Task: estimate the PET-OMat-S (machine-learned potential) result for Y3AgAl3Si2 (space group P-62m, no. 189) (remark: without LO-TO splitting).
Answer: highest Γ-point phonon frequency 285 cm^-1

Task: estimate the hybrid DFT (HSE06) result for PbSi3CGe3 (space group Amm2, no. 38) (+2.25% biaxial strain in the (010) plane) (remark: without LO-TO splitting).
Answer: highest Γ-point phonon frequency 628 cm^-1

Task: estimate the DFT (PBEsol) result for La2Rh3Pt (space group R-3m, no. 166) (remark: without LO-TO splitting).
Answer: highest Γ-point phonon frequency 241 cm^-1

Task: estimate the DFT (PBEsol) result for Rb2LiAlF6 (space group Fm-3m, no. 225) (remark: without LO-TO splitting).
Answer: highest Γ-point phonon frequency 538 cm^-1

Task: estimate the DFT (r2SCAN) result for Cs4Au2PAs (space group Amm2) (remark: without LO-TO splitting).
Answer: highest Γ-point phonon frequency 288 cm^-1

Q: What does Stillinger-Weber (force field) give for Cd5ZnSeS3Te2 (space group Cm, no. 8) (-3% biaxial strain in the (010) plane) (remark: without LO-TO splitting)?
A: The highest Γ-point phonon frequency is 418 cm^-1.

Q: What does DFT (r2SCAN) give for RbFeO6Cl (space group P312, no. 149) (remark: without LO-TO splitting)?
A: The highest Γ-point phonon frequency is 815 cm^-1.

Q: What does SevenNet-l3i5 (machine-learned potential) give for SrCu (space group R-3m) (-3% uniaxial strain along [0001]) (remark: without LO-TO splitting)?
A: The highest Γ-point phonon frequency is 195 cm^-1.

Q: What does DFT (PBEsol) give for Rh4AgLi (space group Pmmm, no. 47) (remark: without LO-TO splitting)?
A: The highest Γ-point phonon frequency is 529 cm^-1.

Q: What does PET-MAD-S 1.6+D3(BJ) (machine-learned potential) give for InGa2Sb3 (space group I-4m2, no. 119) (remark: without LO-TO splitting)?
A: The highest Γ-point phonon frequency is 216 cm^-1.

Task: estimate the PET-OMAD-S+D3(BJ) (machine-learned potential) result for ordered Mg0.25Zn0.75S0.75Te0.25 (space group P3m1, no. 156) (remark: without LO-TO splitting).
Answer: highest Γ-point phonon frequency 400 cm^-1

Task: estimate the DFT (r2SCAN) result for LaLuY2O6 (space group Pm, no. 6) (remark: without LO-TO splitting).
Answer: highest Γ-point phonon frequency 585 cm^-1

Task: estimate the DFT (r2SCAN) result for K5H4Cl (space group Immm, no. 71) (remark: without LO-TO splitting).
Answer: highest Γ-point phonon frequency 735 cm^-1

Q: What does DFT (PBEsol) give for ordered ZrTa0.5Nb2.5O6 (space group P1, no. 1) (remark: without LO-TO splitting)?
A: The highest Γ-point phonon frequency is 763 cm^-1.

Q: What does DFT (r2SCAN) give for CdBeZn2S4 (space group R3m, no. 160) (remark: without LO-TO splitting)?
A: The highest Γ-point phonon frequency is 600 cm^-1.

Task: estimate the MACE-MPA-0 (machine-learned potential) result for Ga7P3As3Sb (space group R3m, no. 160) (+2.4% uniaxial strain along [0001], other dimensions held) (remark: without LO-TO splitting).
Answer: highest Γ-point phonon frequency 340 cm^-1

Task: estimate the DFT (PBEsol) result for Fe2Ni3 (space group I4/mmm) (remark: without LO-TO splitting).
Answer: highest Γ-point phonon frequency 300 cm^-1

Task: estimate the hybrid DFT (HSE06) result for Nb3Ru (space group Fm-3m, no. 225) (at 5 GPa) (remark: without LO-TO splitting).
Answer: highest Γ-point phonon frequency 245 cm^-1

Task: estimate the SevenNet-l3i5 (machine-learned potential) result for Ta5Mn (space group P4/mmm) (remark: without LO-TO splitting).
Answer: highest Γ-point phonon frequency 197 cm^-1

Q: What does DFT (PBEsol) give for Sr5Al (space group R32) (remark: without LO-TO splitting)?
A: The highest Γ-point phonon frequency is 131 cm^-1.

Task: estimate the DFT (PBEsol) result for Hf2Pt3Al (space group R-3m, no. 166) (remark: without LO-TO splitting).
Answer: highest Γ-point phonon frequency 397 cm^-1

Task: estimate the HISS result for TaRuRh2 (space group P4/mmm, no. 123) (remark: without LO-TO splitting).
Answer: highest Γ-point phonon frequency 245 cm^-1

Q: What does DFT (r2SCAN) give for NiAgAl4 (space group P4/mmm) (remark: without LO-TO splitting)?
A: The highest Γ-point phonon frequency is 325 cm^-1.

Task: estimate the PBE0 result for GdAsO4 (space group I41/amd) (+2.25% shear strain between [110] and [001]) (remark: without LO-TO splitting).
Answer: highest Γ-point phonon frequency 895 cm^-1
Experiment gives unstrained GdAsO4 (I41/amd) a highest zone-centre phonon of 887 cm⁻¹ (polarised Raman).